Simulation summary

* FeGa3 (P42/mnm): MACE-MPA-0 (machine-learned potential) ΔHf -0.2 eV/atom; vs experiment: formation enthalpy -99.2 kJ/mol (powder, 298 K, direct synthesis calorimetry)
* WS3 (tungsten sulfide) (Imma, #74), neutral Li_i defect, supercell of 32 atoms: RPBE near-Fermi-level density of states (DOS, window half-width ≈ 0.4 eV) 0.492 states/eV per atom
* SrCl2 (Pnnm), (100) surface, 13.2 Å film: r²SCAN E_vac − E_CBM 2.1 eV
* ZnSiN2 (P3m1), neutral N vacancy (next to 3 Si and 1 Zn), 36-atom cell: LDA (remark: doubtful) net μ_spin per cell 0.102 μB, max. atomic spin moment ms 0.009 μB
* TaMoS2Te2 (P-6m2), neutral S vacancy, 24-atom cell: PBE+D3(BJ) mean outward relaxation of the nearest neighbours around the defect 0.183 Å, greatest distance moved by any host atom 0.460 Å
* TiSi2, (001) film, about 8 Å thick, with Zr for the outermost Ti: PBEsol near-Fermi-level density of states (DOS, window half-width ≈ 0.2 eV) 0.534 states/eV per atom
* AlGa3Te4 (aluminum gallium telluride), atomically thin sheet: SCAN ionization energy 5.2 eV
* MgHfO3 (C2/m): PBE direction-averaged hole mass mh (harmonic mean) 2.117 m0